Compound & Space group & System & Functional & Remark & Result & observed \\
\hline
hexagonal NbAl$_{5}$ intermetallic & P6$_{3}$22 & +1.6% [0001] uniaxial strain & PBE & - & ⟨ε$_{⊥}$⟩ -0.509 % & - \\
YNbO4 & Cmmm & - & PBE & - & ΔE$_{f}$ -3.02 eV per atom & - \\
CdZn6O7 & Imm2 & +0.8% biaxial strain in the (010) plane & PBEsol & - & direction-averaged hole mass m$_{h}$ (harmonic mean) 0.213 m₀; strain-induced change in total energy 0.845 meV atom⁻¹; average in-plane stress (σ$_{xx}$ + σ$_{yy}$)/2 (tensile > 0) 1.524 GPa & - \\
tetragonal ordered Ga$_{0.5}$Al$_{0.5}$N & P4/mmm & in the ScAlN$_{2}$ lattice & PBEsol & - & G$_{H}$ 115.8 GPa; VRH Young's modulus 275.3 GPa; single-crystal elastic constant C11 385.8 GPa; single-crystal elastic constant C12 -58.10 GPa; single-crystal elastic constant C13 117.6 GPa & - \\
monoclinic TiSn$_{3}$S$_{5}$Se$_{3}$ & Pm & - & MACE-MPA-0+D3(BJ) (machine-learned potential) & - & ΔE$_{f}$ -0.67 eV per atom & - \\
Ge7Si & Pmm2 & -1.5% biaxial strain in the (100) plane & PBEsol & without LO-TO splitting & highest phonon wavenumber at q = 0 (without LO–TO splitting) 398 cm⁻¹ & - \\
PbSe & - & sheet, +2% biaxial strain in its plane & MACE-MPA-0 (machine-learned potential) & - & strain-induced change in total energy 7.900 meV atom⁻¹; mean normal membrane stress (tension positive) 1.228 N/m & - \\
rhombohedral IGZO & R3m & ε$_{biax}$ = -1% in the (0001) plane & PBE & doubtful & direction-averaged hole mass m$_{h}$ (harmonic mean) 1.008 m₀ & - \\
Cu3Au-type NbIr$_{3}$ & - & under 7.5 GPa pressure & PBEsol & - & a 3.852 Å; mass per unit volume 19.45 g/cm³; average nearest-neighbor distance 2.724 Å; ⟨d$_{NN}$⟩ (Ir site, 12-fold coordination) 2.724 Å & NbIr3 (L12, Pm-3m) at ambient pressure: density 18.8 g/cm³; NbIr3 (Pm-3m) at ambient pressure: a = 3.893 Å (diffraction) \\
rhombohedral ordered Ge$_{1.5}$Si$_{1.5}$N$_{4}$ & R3 & - & HSE06@PBE & - & theoretical bandgap 4.44 eV & - \\
hexagonal InNiO$_{3}$ (indium nickel oxide) & P6$_{3}$/mmc & - & PW91 & doubtful & N(E) within ~0.2 eV of E$_{F}$ 0.480 states/eV per atom & - \\
triclinic Cr$_{3}$Ag$_{2}$Se$_{6}$O$_{18}$ & P-1 & - & PBE+U & - & atomic volume 15.5 A^3/atom & - \\
hexagonal ordered Ba$_{0.5}$Sr$_{0.5}$TiS$_{3}$ & P-6m2 & - & PBEsol & - & a 6.581 Å; c 5.708 Å; mass per unit volume 3.979 g/cm³; average nearest-neighbor distance 2.584 Å & - \\
tetragonal RuFe$_{2}$Ni intermetallic & P4/mmm & under 10 GPa pressure & MACE-MPA-0 (machine-learned potential) & - & atomic volume 11.7 A^3/atom & - \\
trigonal B$_{3}$As$_{2}$Sb & P3m1 & - & GW (G0W0 from PBE) & - & theoretical bandgap 1.13 eV & - \\
NiPt & R-3m & - & PBEsol & doubtful: it includes the strain energy of another functional's geometry & ΔE$_{f}$ -0.02 eV per atom & NiPt (P4/mmm): formation enthalpy -19 kJ/mol (298 K, calorimetry) \\
trigonal ZrSiCSn & P3m1 & in the GeSiCSn lattice & PBE & - & N(E) within ~0.2 eV of E$_{F}$ 0.176 states/eV per atom & - \\
Sb2Te3 & - & sheet, +4% uniaxial strain in its plane, at right angles to a shortest lattice vector, other dimensions held & LDA & - & direction-averaged hole mass m$_{h}$ (harmonic mean) 0.315 m₀; strain-induced change in total energy 2.706 meV atom⁻¹; uniaxial stress (tension positive) 0.530 N/m & - \\
cubic GeNiSi & F-43m & - & PBE & without LO-TO splitting & highest phonon wavenumber at q = 0 (without LO–TO splitting) 256 cm⁻¹ & - \\
tin(IV) selenide & - & 2D sheet, uniaxial ΔL/L$_{0}$ = -1.2% along the in-plane direction orthogonal to a shortest lattice vector & PBE & - & E$_{vac}$ − E$_{VBM}$ 5.99 eV & - \\
cubic barium hydride fluoride & F-43m & - & PBEsol & - & atomic volume 19.9 A^3/atom & - \\
21R-silicon carbide & - & sheared by +4.5% between the [11-20] and [1-100] axes & PBEsol & - & direction-averaged hole mass m$_{h}$ (harmonic mean) 0.644 m₀; strain-induced change in total energy 12.40 meV atom⁻¹; shear stress τ 8.523 GPa & unstrained SiC (4H, P63mc): hole mass 1 m_e (300 K) \\
hexagonal CoCu intermetallic & P-6m2 & biaxially strained by -2.4% in the (11-20) plane, cell otherwise fixed & r2SCAN & - & total magnetic moment per atom 0.87 μB per atom & - \\
TiMoN & Imma & - & PBEsol & - & atomic volume 11.8 A^3/atom & - \\